crystal; symmetry; functional; speed of sound (longitudinal, polycrystalline) [km s⁻¹]; speed of sound (shear waves, polycrystal) [km s⁻¹]; Debye temperature ΘD from the average sound velocity [K]; lab value
Fr2ScAgCl6; Fm-3m; PET-MAD-S 1.6+D3(BJ) (machine-learned potential); 3.318; 1.850; 200.9; -
ordered In0.1Ga0.5Al0.4P0.6Sb0.4; C2, No. 5; SevenNet-0+D3(BJ) (machine-learned potential); 4.703; 2.276; 265.5; -
ordered KI0.75Cl0.25; Pm-3m, No. 221; AM05; 2.647; 1.502; 142.1; -
Cr3Fe; R-3m, No. 166; r²SCAN; 7.108; 3.901; 575.8; -
ordered ScZrSe0.5S2.5; Pm, No. 6; GGA-PBEsol; 4.944; 3.093; 365.4; -
ordered CdAl1.5In0.5O4; R-3m, No. 166; GGA-PBEsol; 6.651; 3.384; 504.1; -
Mg6NiO8; Fm-3m; r²SCAN; 9.006; 5.513; 851.8; -
FeRhCoGa; F-43m, No. 216; SevenNet-0 (machine-learned potential); 5.030; 1.657; 239.7; -
MnRhP; Pnma, No. 62; r²SCAN; 5.645; 3.001; 420.7; -
SrRuPb2O6; P21/c, No. 14; GGA-PBEsol; 4.142; 2.053; 282.2; -
BaSr3S2H4; Cm; GGA-PBEsol; 4.601; 2.659; 315.9; -
ordered Mg1.5Hg0.5OS; C2, No. 5; GGA-PBEsol; 4.967; 2.260; 292.7; -
ordered BaMg0.25Cd0.75; Im-3m, No. 229; r²SCAN; 2.788; 1.637; 159.6; -
manganese diantimonide (MnSb2); Pa-3, No. 205; SevenNet-0 (machine-learned potential); 3.410; 1.845; 220.9; -
Ba2Y2LiCuSe6; Pm, No. 6; GGA-PBEsol; 3.988; 2.290; 254.5; -
NaAg3ZrSe4; P-43m; MACE-MPA-0 (machine-learned potential); 2.947; 1.380; 151.2; -
CrMo2C2; C2/m, No. 12; GGA-PBEsol; 7.201; 3.641; 551.9; -
MgRuCoGe; F-43m, No. 216; SevenNet-l3i5 (machine-learned potential); 5.450; 2.284; 324.2; -
LaMoO4; C2/c; GGA-PBEsol; 5.903; 3.028; 425.7; -
VWIrRh5; Amm2, No. 38; GGA-PBEsol; 6.122; 3.407; 472.9; -
BeZn3Se4; P-43m, No. 215; PET-MAD-S 1.6 (machine-learned potential); 4.660; 2.628; 314.4; -
nickel (Ni); Fm-3m, No. 225; EAM (force field); 5.739; 3.089; 463.1; longitudinal speed of sound 5850 m/s, transverse speed of sound 2.96 km/s (polycrystal, 293 K), Debye temperature 440 K (calorimetric, low-temperature limit)
ZrTi2Co3Cu6; Fmmm, No. 69; GGA-PBEsol; 5.617; 2.753; 399.2; -
rock-salt uranium nitride; -; MACE-MPA-0 (machine-learned potential); 4.539; 2.220; 305.0; longitudinal speed of sound 4.802 km/s (polycrystal, ultrasonic pulse-echo), transverse speed of sound 2.75 km/s (polycrystal, ultrasonic pulse-echo), Debye temperature 366 K (rock-salt)
CoNi2B; Cmcm, No. 63; GGA-PBEsol; 6.443; 3.069; 492.8; -
TiRhCoZn; F-43m, No. 216; PET-OMat-S (machine-learned potential); 5.751; 2.983; 419.8; -
Mn3Re3Cd2Ge4; Cmmm, No. 65; r²SCAN; 4.787; 2.584; 329.7; -
Sr4MgZnSb4; Cm; GGA-PBEsol; 3.571; 2.033; 211.6; -
Fe5Si; Cmmm, No. 65; GGA-PBEsol; 6.862; 3.677; 555.9; -
TiFe2Si; Fm-3m, No. 225; GGA-PBEsol; 8.129; 4.762; 703.9; -
zinc-blende aluminum phosphide; -; SOGGA11; 7.755; 4.114; 501.2; Debye temperature 687 K (300 K)
Sr6As2PAt3; C2/m, No. 12; GGA-PBEsol; 3.194; 1.846; 185.6; -